r²SCAN+U gives NaMg3Ti7SiO16 in P1, no. 1 a volume of 11.1 Å³ per atom.
r²SCAN+rVV10 predicts that Sr3Hg9TeS11 in P1, no. 1 has a volume of 26.1 Å³ per atom.
r2SCAN predicts that MgScZrN3 in C2/m has a volume of 11.4 Å³ per atom.
r²SCAN+rVV10 predicts that marcasite CoS2 has a volume of 14.3 Å³ per atom. Experimentally, CoS2 (Pa-3) has a volume of 14.16 Å³/atom (295 K, diffraction).